Computed values

compound, space group, system, functional, remark, result, observed
GeC2N2S2, #2, -, optB88-vdW, doubtful, hole mass (harmonic mean over directions) 1.138 m_e, -
triiron silicide, #139, -, PBEsol, -, density of states within about 0.4 eV of the Fermi level 0.922 states/eV per atom; spin polarisation near the Fermi level 19.25 %; highest zone-centre vibration of the computed cell 368.7 cm⁻¹; largest spin moment on one atom 2.490 μB, Fe3Si (Fm-3m): ordered moment = 1.2 μB (for Fe)
ZnNbI4, #12, same cell size and shape as NbCdI4, rVV10, -, density of states within about 0.2 eV of the Fermi level 0.731 states/eV per atom, -
ordered Mg0.25Zn0.75Se0.75Te0.25, #38, -, PBEsol, -, volume 24.7 Å³/atom, -
TaPtCu, P-6m2, -, r²SCAN+rVV10, -, formation energy -0.41 eV/atom, -
Lu2S, #129, -, PBEsol, -, bulk modulus 77 GPa, -
GaInS2Se, #8, +2.25% (001) biaxial strain, HSE06, without LO-TO splitting, highest zone-center phonon frequency 326 cm-1, -
monoclinic aluminium niobate, -, uniaxial [010] strain of +3%, PBEsol, -, lowest optical phonon at the zone centre (negative if imaginary) 102.1 cm⁻¹; mean electronic relative permittivity 4.214; long-wavelength refractive index (mean over directions) 2.053, -
ZnPtRuZr, #47, -, PBEsol, -, bulk modulus 202 GPa, -
CdBaO2, #166, -, r2SCAN, doubtful: two programs disagree under PBEsol, calculated band gap 2.11 eV, -
Al6CuRu, #225, -, r2SCAN, without LO-TO splitting, highest zone-center phonon frequency 400 cm-1, -
Si3C, #164, uniaxial [11-20] strain of +3%, HSE12s, -, lowest optical phonon at the zone centre (negative if imaginary) 86.46 cm⁻¹, -
zinc metagermanate, #38, uniaxial [010] strain of +2%, LDA, -, calculated smallest direct gap 1.449 eV, -
MgSr5, #123, -, PBEsol, -, lowest optical phonon at the zone centre (negative if imaginary) 43.94 cm⁻¹, -
3C-germanium carbide, -, -, r2SCAN, -, Poisson's ratio (Hill average) 0.168; longitudinal speed of sound in a polycrystal 8.294 km/s; transverse speed of sound in a polycrystal 5.238 km/s; elastic Debye temperature 750.8 K, -
ordered Mg0.4Cd0.6S, #166, +1% (10-10) biaxial strain, r2SCAN, -, volume 19.5 Å³/atom, -
VNO2F6, #65, pressure: 1 GPa, vdW-DF2, -, lowest optical phonon at the zone centre (negative if imaginary) -34.67 cm⁻¹, -
RhBaAs2, #166, -, optB88-vdW, -, density of states within about 0.2 eV of the Fermi level 0.519 states/eV per atom; mean Fermi velocity 4.666 10⁵ m/s, -
Ti4Si3C, Pm-3m, -, PET-MAD-S 1.6 (machine-learned potential), doubtful: the cell and its end members may not have kept one structure, energy of mixing from TiC and TiSi in the Fm-3m structure 291.8 meV/atom, -
WHfGe2Si2, #99, same cell size and shape as NbWGe2Si2, revTPSS, -, calculated band gap 0.00 eV, -
ordered Sr0.5Ca0.5AlSiO4F, #5, -, r2SCAN, -, formation energy -3.41 eV/atom, -
Al2C, #194, -, LDA, without LO-TO splitting, highest zone-center phonon frequency 669 cm-1, -
Sn6SiO8, #216, pressure: 2.5 GPa, r2SCAN, -, calculated band gap 1.46 eV, -
lanthanum oxyselenide, #164, pressure: 0.5 GPa, r2SCAN, -, lowest optical phonon at the zone centre (negative if imaginary) 102.0 cm⁻¹; mean lattice thermal conductivity at 300 K 10.70 W/(m K); lattice thermal conductivity across the c axis at 300 K 11.44 W/(m K); lattice thermal conductivity along the c axis at 300 K 9.210 W/(m K); mean lattice thermal conductivity at 300 K with a single isotope of each element 10.91 W/(m K), -